NiFe2O4 [P4122] | r2SCAN+U | cell volume per atom 10 Å³ per atom
orthorhombic TeSeO₄ [No. 46] | DFT-r2SCAN | calculated density 4.76 g/cm^3 | energy relative to the most stable decomposition products -11 meV atom⁻¹ | E_coh 3.59 eV/atom [measured: TeSeO4 (Cc): density = 4.927 g/cm³ (X-ray diffraction)]
monoclinic NaCuS₂ [No. 14], (103̄) surface plane | r2SCAN+rVV10 (remark: perhaps lowered by a distortion) | surface energy 0.5 J/m^2
CaSb4Te7 [P-3m1] | the RPA on formation and cohesion (on r2SCAN's orbitals) | E_coh (RPA) 2.70 eV/atom | RPA-calculated E_form -0.36 eV/atom
Fe6Zn5 [C2/m] | DFT-r2SCAN | magnetic moment 1.4 μ_B/atom
spinel LiTi₂O₄, (111) surface plane | DFT-r2SCAN | surface energy 1.2 J/m^2
monoclinic Tb₃Rh₇Si₄ [No. 12], (001) surface plane | DFT-r2SCAN | surface energy 1.8 J/m^2
orthorhombic Hf₂ZrSi₂ [No. 26] | a learned potential, Reuss's bound at 300 K, on a structure that the potential relaxed and DFT didn't | Reuss-averaged bulk modulus BR at 300 K (ML potential) 142.9 GPa
orthorhombic NdFe₆Ga₆ [No. 71], compare: mixture | PBEsol against the same mixture relaxed again | energy above the competing phase assemblage at the GGA-PBEsol level -21 meV atom⁻¹
Cr₆Ni₁₆Si₇ G phase | DFT-r2SCAN | maximum atomic magnetic moment μ_max 3.31 μB | volume magnetization μ0M 0.29 T | Fermi-level spin polarization magnitude 13 % | E(lowest non-FM order) − E(FM) -212 meV per magnetic atom
orthorhombic BiSbSe₃ | r2SCAN+rVV10 | cell volume per atom 28 Å³ per atom
XA-type Fe₂CoSi | PBEsol+DMFT at 600 K with a fixed double counting, paramagnetic | DMFT gap in the paramagnetic phase 0.0 eV | maximum DMFT instantaneous local moment √⟨m_z²⟩ 2.67 μB | DMFT local moment m_loc on long timescales 2.43 μB
O3-NaScO2 [R-3m] | DFT-r2SCAN | cell volume per atom 12 Å³ per atom [measured: volume = 11.77 Å³/atom (diffraction)]
Fe2(C2O4)(HPO4)2·2H2O [P-1] | derived from the RPA on the spins' coupling (on r2SCAN+U's orbitals) | RPA energy of the ferromagnetic state relative to the most stable antiparallel order 8 meV per magnetic atom
monoclinic Ca₂Si₅N₈ [No. 9], (111̄) surface plane | DFT-r2SCAN (remark: may be polar) | surface energy 2.2 J/m^2
orthorhombic Co₂MnSi [No. 44], (010) surface plane | DFT-r2SCAN | workfunction 4.5 eV
tetragonal NiCd₃ [No. 136] | DFT-r2SCAN | calculated density 8.36 g/cm^3 | energy relative to the most stable decomposition products -22 meV atom⁻¹ | E_coh 2.00 eV/atom | density of states at the Fermi energy 0.45 per eV per atom
trigonal BaLa₈CoSi₆O₂₆ [No. 143] | DFT-r2SCAN | calculated density 5.42 g/cm^3 | energy relative to the most stable decomposition products 18 meV atom⁻¹ | E_coh 6.75 eV/atom
rhombohedral Ca₃Mg₂Ni₁₃ [No. 166], (0001) surface plane | DFT-r2SCAN | surface energy 1.4 J/m^2
orthorhombic Cr₅O₁₂ [No. 60] | DFT-HSE06 | calculated energy band gap 3.3 eV
tetragonal molybdenum pentoxide [No. 82] | r2SCAN+U | ΔHf -1.9 eV/atom
Hf3AlC [Cmcm] | DFT-r2SCAN | ΔHf -0.7 eV/atom
monoclinic Sr₂IrNbO₆ [No. 12] | PBEsol+DMFT at 600 K, paramagnetic | instantaneous local moment (DFT+DMFT) 1.41 μB | DMFT local moment m_loc on long timescales 0.04 μB | DMFT gap in the paramagnetic phase 1.6 eV
tetragonal Fe₂Ir [No. 139], (105) surface plane | DFT-r2SCAN | surface energy 2.7 J/m^2